Computed values

1. KAgSe (space group P4/nmm), +1.8% shear deformation between [001] and [110]: DD-r²SCANH calculated smallest direct gap 1.900 eV
2. LiBa₂TiO₆ (space group Fm-3m): WC (remark: doubtful) volume 13 Å³ per atom
3. SiSSe (space group Cc): DFT (PBEsol) volume 24 Å³ per atom
4. Au₃InSnBi (space group R3): hybrid DFT (HSE06) lowest optical phonon at the zone centre (negative if imaginary) 29.93 cm⁻¹
5. FeB-type HfSi, +1% isotropic strain within the (100) plane: TASK density of states within about 0.2 eV of the Fermi level 0.186 states/eV per atom
6. HfS₂ (space group Fd-3m): DFT (LDA) volume 21 Å³ per atom
7. Mo₂SiP (space group P4mm): hybrid DFT (HSE06) (remark: without LO-TO splitting) highest zone-center phonon frequency 388 cm⁻¹
8. Ti₂Fe (space group Cmcm): HSE12s volume 14 Å³ per atom
9. Bi₃ScS₃Te₃ (space group Pm): rVV10 (remark: doubtful) hole mass (harmonic mean over directions) 0.245 m_e
10. PoTeSe₄ (space group P2/m), +3.6% shear deformation between [100] and [010]: B3PW91 (remark: doubtful: the k-points may have missed a band edge, or a crossing of bands) calculated band gap 1.0 eV
11. KTlAu2Te2 (space group C2/m): DFT (r2SCAN) density of states within about 0.4 eV of the Fermi level 0.054 states/eV per atom
12. Al₅P₂As₂N (space group R3m): hybrid DFT (HSE06) calculated band gap 0.7 eV
13. Mg₃ZnO₄ (space group P-43m): DFT (r2SCAN) calculated band gap 3.4 eV
14. KBa2BiO5 (space group Immm), -1% biaxial strain in the (010) plane: DFT (r2SCAN) lattice constant a 4.237 Å, lattice constant b 6.534 Å, lattice constant c 12.10 Å, density 5.976 g/cm³, mean distance to the nearest neighbour 2.330 Å, shortest distance from K to its first shell of neighbours 3.200 Å
15. half-Heusler TiPtGe (space group F-43m), -1.5% isotropic strain within the (110) plane: DFT (LDA) calculated smallest direct gap 1.677 eV
16. GaAl₂N₃ (space group Imm2), at 10 gigapascals: DFT (PBEsol) (remark: without LO-TO splitting) highest zone-center phonon frequency 760 cm⁻¹
17. CsO₄I (space group F-43m): DFT (LDA) formation energy -0.7 eV per atom
18. C40 TaSi₂, at 10 gigapascals: hybrid DFT (HSE06) volume 14 Å³ per atom [observed: TaSi2 (P6422) at ambient pressure: volume 14.47 Å³/atom (diffraction)]
19. AgCl (space group P42/mnm): AM05 calculated band gap 1.2 eV [observed: AgCl (NaCl structure, Fm-3m): band gap 3.25 eV (indirect, at low temperature)]
20. ZrIn₂Zn (space group I4/mmm): PET-OMat-S (machine-learned potential) (remark: without LO-TO splitting) highest zone-center phonon frequency 174 cm⁻¹
21. Ag4Pt2GaGe (space group P-6m2): SevenNet-l3i5 (machine-learned potential) bulk modulus 106 GPa
22. TiRuGe (space group P6₃/mmc): DFT (LDA) volume 14 Å³ per atom
23. BaNa2Y (space group P4/mmm): HSE03 (remark: doubtful: it relaxed to a cell whose proportions differ from the given one's by over 8%) volume 41 Å³ per atom
24. Mg3RhGa2 (space group Immm), -1% uniaxial strain along [100]: DFT (PBEsol) density of states within about 0.2 eV of the Fermi level 0.470 states/eV per atom, energy relative to the unstrained cell 0.209 meV/atom, uniaxial stress, positive in tension -0.210 GPa
25. Ba₃Ga₂O₆ (space group I4/mmm): rSCAN (remark: doubtful: it includes the strain energy of another functional's geometry) formation energy -2.6 eV per atom
26. Ti₃FeAl₄ (space group P4/mmm): DFT (r2SCAN) lowest optical phonon at the zone centre (negative if imaginary) 112.0 cm⁻¹
27. Zr2CuGe (space group P4/mmm), on the lattice of Ti2CuGe: r²SCAN+SOC density of states within about 0.2 eV of the Fermi level 0.610 states/eV per atom
28. GaN (space group R3m), +0.8% isotropic strain within the (0001) plane: GFN1-xTB (tight binding) energy relative to the unstrained cell 1.086 meV/atom, mean in-plane stress, positive in tension 1.666 GPa
29. CaS₃ (space group Aea2), -2.25% isotropic strain within the (001) plane: DFT (LDA) energy relative to the unstrained cell 6.005 meV/atom, mean in-plane stress, positive in tension -1.995 GPa
30. Zr₂AuGa (space group I4/mmm): DFT (PBEsol) (remark: doubtful) Drude plasma energy (mean over directions) 5.415 eV, Drude plasma energy (in the basal plane) 5.953 eV
31. Cu₃Zn₂Al (space group Cmmm), same cell size and shape as Au₃Zn₂Al: PET-OMAD-S (machine-learned potential) (remark: without LO-TO splitting) highest zone-center phonon frequency 197 cm⁻¹
32. Rb₂PbCd₂Se₄ (space group C2/m), +2% [010] uniaxial strain: DFT (r2SCAN) lowest optical phonon at the zone centre (negative if imaginary) 29.64 cm⁻¹, mean electronic relative permittivity 5.640, long-wavelength refractive index (mean over directions) 2.375